Y2AuZn (#6) by GGA-PBEsol (remark: without LO-TO splitting) → maximum zone-center phonon frequency (no LO-TO splitting) 180 cm^-1
IrNi2Ge4 (R-3m) by HSE (remark: without LO-TO splitting) → maximum zone-center phonon frequency (no LO-TO splitting) 255 cm^-1
ScNaTe2 (#113) by AM05 (remark: without LO-TO splitting) → maximum zone-center phonon frequency (no LO-TO splitting) 256 cm^-1
Y4AsP2Te (#65) by HSE (remark: without LO-TO splitting) → maximum zone-center phonon frequency (no LO-TO splitting) 273 cm^-1
B2 CoAl (Pm-3m), +2% biaxial strain in the (111) plane by EAM (force field) (remark: without LO-TO splitting) → maximum zone-center phonon frequency (no LO-TO splitting) 303 cm^-1
VPd2Ag (#123) by PET-OMAD-S (machine-learned potential) (remark: without LO-TO splitting) → maximum zone-center phonon frequency (no LO-TO splitting) 271 cm^-1
LiCo2Ge (Fm-3m) by GGA-PBEsol (remark: without LO-TO splitting) → maximum zone-center phonon frequency (no LO-TO splitting) 511 cm^-1
Pd2Cu2Sn (#107) by HSE (remark: without LO-TO splitting) → maximum zone-center phonon frequency (no LO-TO splitting) 182 cm^-1
TiAlO3 (#148), (0001) biaxial strain, ε = +1% by GGA-PBEsol (remark: without LO-TO splitting) → maximum zone-center phonon frequency (no LO-TO splitting) 702 cm^-1
MoSi2-type Ti2Pd, (100) biaxial strain, ε = -4.5% by LDA (remark: without LO-TO splitting) → maximum zone-center phonon frequency (no LO-TO splitting) 328 cm^-1
Pd9AlIn2 (Immm), +1.6% biaxial strain in the (001) plane by PET-MAD-S 1.6 (machine-learned potential) (remark: without LO-TO splitting) → maximum zone-center phonon frequency (no LO-TO splitting) 229 cm^-1
Sr2PtP (Amm2) by PET-OMat-S (machine-learned potential) (remark: without LO-TO splitting) → maximum zone-center phonon frequency (no LO-TO splitting) 261 cm^-1
Cu2As (Fm-3m), on the lattice of Rh2As by r²SCAN (remark: without LO-TO splitting) → maximum zone-center phonon frequency (no LO-TO splitting) 194 cm^-1
ScGaAl (#129) by GGA-PBEsol (remark: without LO-TO splitting) → maximum zone-center phonon frequency (no LO-TO splitting) 317 cm^-1
GeClI (Pnma) by rVV10 (remark: without LO-TO splitting) → maximum zone-center phonon frequency (no LO-TO splitting) 261 cm^-1
Au3AgNi2 (#123) by MACE-MPA-0 (machine-learned potential) (remark: without LO-TO splitting) → maximum zone-center phonon frequency (no LO-TO splitting) 184 cm^-1
CaAu2AgZn2 (#164), (0001) biaxial strain, ε = -3% by GGA-PBEsol (remark: without LO-TO splitting) → maximum zone-center phonon frequency (no LO-TO splitting) 211 cm^-1
IrIn2 (P-62m) by PET-MAD-S 1.6 (machine-learned potential) (remark: without LO-TO splitting) → maximum zone-center phonon frequency (no LO-TO splitting) 193 cm^-1
alpha-V2O5 (Pmmn), -0.5% biaxial strain in the (001) plane by r²SCAN (remark: without LO-TO splitting) → maximum zone-center phonon frequency (no LO-TO splitting) 1060 cm^-1; vs lab value: unstrained V2O5 (layered V2O5 (PDF 41-1426), Pmmn): highest zone-centre phonon 996 cm⁻¹ (powder, operando Raman spectroscopy)
SnZrSiGeO7 (#1) by MACE-MPA-0 (machine-learned potential) (remark: without LO-TO splitting) → maximum zone-center phonon frequency (no LO-TO splitting) 894 cm^-1
Ge2S3Se (#6), (100) biaxial strain, ε = +1% by r2SCAN+rVV10 (remark: without LO-TO splitting) → maximum zone-center phonon frequency (no LO-TO splitting) 372 cm^-1
CdHg2S2Se (#5) by PET-OMat-S+D3(BJ) (machine-learned potential) (remark: without LO-TO splitting) → maximum zone-center phonon frequency (no LO-TO splitting) 318 cm^-1
Ta4FeCo (I422), +4.5% shear strain between [110] and [001] by EAM (force field) (remark: without LO-TO splitting) → maximum zone-center phonon frequency (no LO-TO splitting) 303 cm^-1
LaPdCuZn (#160), (11-20) biaxial strain, ε = -3.6% by PET-OMat-S (machine-learned potential) (remark: without LO-TO splitting) → maximum zone-center phonon frequency (no LO-TO splitting) 215 cm^-1
InGa5AlP7 (#160) by r²SCAN (remark: without LO-TO splitting) → maximum zone-center phonon frequency (no LO-TO splitting) 465 cm^-1
SrP3 (#12) by MACE-MPA-0 (machine-learned potential) (remark: without LO-TO splitting) → maximum zone-center phonon frequency (no LO-TO splitting) 365 cm^-1
BaNiZnH6 (#187) by r²SCAN (remark: without LO-TO splitting) → maximum zone-center phonon frequency (no LO-TO splitting) 1491 cm^-1
AlZrIn6 (P4/mmm) by PET-MAD-S 1.6 (machine-learned potential) (remark: without LO-TO splitting) → maximum zone-center phonon frequency (no LO-TO splitting) 165 cm^-1
Ti3Pt3Ge2Si (#156) by PET-OMat-S (machine-learned potential) (remark: without LO-TO splitting) → maximum zone-center phonon frequency (no LO-TO splitting) 322 cm^-1
InSb3P2As2 (#8), using the InGa3P2As2 cell parameters by r²SCAN (remark: without LO-TO splitting) → maximum zone-center phonon frequency (no LO-TO splitting) 262 cm^-1
Y6P3TeS2 (#12) by r²SCAN (remark: without LO-TO splitting) → maximum zone-center phonon frequency (no LO-TO splitting) 347 cm^-1
Co4Ti3Al (Im-3m) by GGA-PBEsol (remark: without LO-TO splitting) → maximum zone-center phonon frequency (no LO-TO splitting) 344 cm^-1